First-principles data

When tetragonal GaAl2SbAs2 (I-4m2) (under 6 GPa) is calculated with PBE, the min. optical phonon freq. at Γ (imag. as negative) is 57.12 1/cm.
When CaSrHf2O6 (P4/mmm) (at 3 GPa) is calculated with PBE, the min. optical phonon freq. at Γ (imag. as negative) is -129.9 1/cm.
We ran PW91 on tetragonal calcium gold oxide CaAu2O4 (I4_1/a) and found that its average volume per atom is 13 A^3/atom. Experiment gives CaAu2O4 (I41/a) a volume of 12.86 Å³/atom (diffraction).
We ran r2SCAN on monoclinic scandium aluminum oxide ScAl3O6 (Cm) (under biaxial strain of +1.2% in the (100) plane) and found that its hole effective mass mh* harmonically averaged over directions is 3.748 m_e, its energy relative to the unstrained structure is 2.779 meV per atom and its ⟨σ∥⟩ (tension positive) is 3.816 GPa.
We ran PBE on tetragonal HfZr2SiO8 (I-4) (remark: doubtful: it includes the strain energy of another functional's geometry) and found that its E_form is -3.2 eV/atom.
We ran GLLB-SC on Hf3ZrO8 (P-42m) (-3% uniaxial strain along [001], other dimensions held) (remark: doubtful) and found that its hole effective mass mh* harmonically averaged over directions is 2.057 m_e.
We ran PBE on cubic barium lutetium niobium oxide Ba2LuNbO6 (Fm-3m) and found that its D_calc is 7.075 g/cc, its mean NN distance is 2.225 Å, its cell parameter a is 8.432 Å and its mean distance between the lutetium site and the 6 closest atoms is 2.204 Å.
We ran PBEsol on trigonal CdZn3S3Se (P3m1) and found that its hole effective mass mh* harmonically averaged over directions is 0.347 m_e, its VRH shear modulus G is 26.47 GPa, its modulus of elasticity (Hill average) is 70.48 GPa, its c11 is 104.5 GPa and its c12 is 52.59 GPa.
When monoclinic tin platinum telluride SnPtTe4 (C2/m) is calculated with PBE+D3(BJ), the N(EF) is 0.423 states/eV per atom.
When orthorhombic tin strontium zirconium oxide SnSrZr2O6 (Amm2) is calculated with PBE, the D_calc is 5.437 g/cc, the mean NN distance is 2.114 Å, the cell parameter a is 8.305 Å, the cell length b is 5.899 Å, the cell length c is 6.044 Å and the mean distance between the tin site and the 12 closest atoms is 2.989 Å.
When HfWN2 (P-6m2) is calculated with PBE, the average DOS within approximately ±0.2 eV of the Fermi level is 0.409 states/eV per atom and the average band velocity magnitude at EF is 6.132 10⁵ m/s.
We ran PBE on monoclinic scandium indium aluminum oxide ScInAl2O6 (Cm) (remark: doubtful: it includes the strain energy of another functional's geometry) and found that its E_form is -2.7 eV/atom.
When rhombohedral molybdenum tin sulfide MoSn2S6 (R-3) is calculated with rev-vdW-DF2, the cell parameter a is 6.397 Å, the cell length c is 16.50 Å, the D_calc is 4.478 g/cc, the mean NN distance is 2.467 Å, the shortest bond length from Sn to its first coordination sphere is 2.623 Å and the longest center-to-vertex distance in the Sn coordination polyhedron is 2.624 Å.
When hexagonal intermetallic Mn6GaBi (P-6m2) ([0001] axis strained uniaxially by +1.6%) is calculated with PBEsol, the net spin moment is 1.4 μ_B/atom.
We ran SevenNet-0 (machine-learned potential) on cubic Fe4N (tetrairon nitride) (Pm-3m) and found that its average volume per atom is 10 A^3/atom. Experiment gives Fe4N (P-43m) a volume of 10.89 Å³/atom (diffraction).
When orthorhombic barium calcium zirconium oxide Ba2CaZr3O9 (Cmmm) is calculated with r2SCAN, the effective mass of electrons is 0.52 m_e.
When cubic intermetallic Pt2BeAg (Fm-3m) is calculated with PBEsol (remark: without LO-TO splitting), the top zone-centre optical mode is 232 1/cm.
When monoclinic yttrium scandium aluminum nitride YScAl2N4 (P2/m) is calculated with SevenNet-0 (machine-learned potential), the VRH shear modulus G is 84.96 GPa and the modulus of elasticity (Hill average) is 226.6 GPa.
We ran PET-OMat-S (machine-learned potential) on rhombohedral magnesium osmium oxide MgOsO3 (R-3) and found that its average volume per atom is 11 A^3/atom.
We ran PBE+D3 on rhombohedral In2SeS (R3m) and found that its VRH shear modulus G is 15.41 GPa, its modulus of elasticity (Hill average) is 39.15 GPa, its c11 is 68.60 GPa, its c12 is 22.41 GPa and its c13 is 14.50 GPa.
We ran MACE-MPA-0 (machine-learned potential) on rhombohedral K2ClBr (R-3m) (under biaxial strain of +0.5% in the (0001) plane) and found that its average volume per atom is 35 A^3/atom.
We ran PBE on trigonal SiGe11 (P3m1) ([11-20] axis strained uniaxially by +1.5%) and found that its energy relative to the unstrained structure is 1.971 meV per atom and its uniaxial stress σ (positive in tension) is 1.770 GPa.
We ran PBEsol on Sr2ZnReO6 (Fm-3m) and found that its net spin moment is 0.1 μ_B/atom.
We ran PBE on cubic CaSi (calcium monosilicide) (Fm-3m) and found that its calculated band gap Eg is 0.0 eV.
We ran r2SCAN+D3(BJ) on tetragonal cadmium tin oxide CdSnO2 (P4/nmm) (using the MgSnO2 cell parameters) and found that its hole effective mass mh* harmonically averaged over directions is 0.365 m_e.
We ran SevenNet-l3i5 (machine-learned potential) on trigonal Pb2GeSn (P3m1) and found that its average volume per atom is 35 A^3/atom.
We ran SevenNet-l3i5 (machine-learned potential) on C15 CaPd2 (under 6 GPa) and found that its min. optical phonon freq. at Γ (imag. as negative) is 63.98 1/cm.
We ran GFN1-xTB (tight binding) on rhombohedral B2NP (R3m) (under biaxial strain of +0.75% in the (0001) plane) and found that its calculated band gap Eg is 1.2 eV.
We ran WC on rhombohedral scandium aluminum nitride Sc5AlN6 (R32) and found that its hole effective mass mh* harmonically averaged over directions is 0.381 m_e.
We ran r2SCAN on rhombohedral magnesium aluminum hafnium oxide MgAl2HfO6 (R32) and found that its E_form is -3.2 eV/atom.
When orthorhombic barium cobalt fluoride BaCoF4 (Cmc2_1) is calculated with PBEsol, the average volume per atom is 15 A^3/atom. In the lab, it shows a volume of 15.02 Å³/atom (diffraction).
We ran PBEsol on rhombohedral magnesium manganese oxide MgMn4O8 (R-3m) (FM) and found that its average volume per atom is 10 A^3/atom.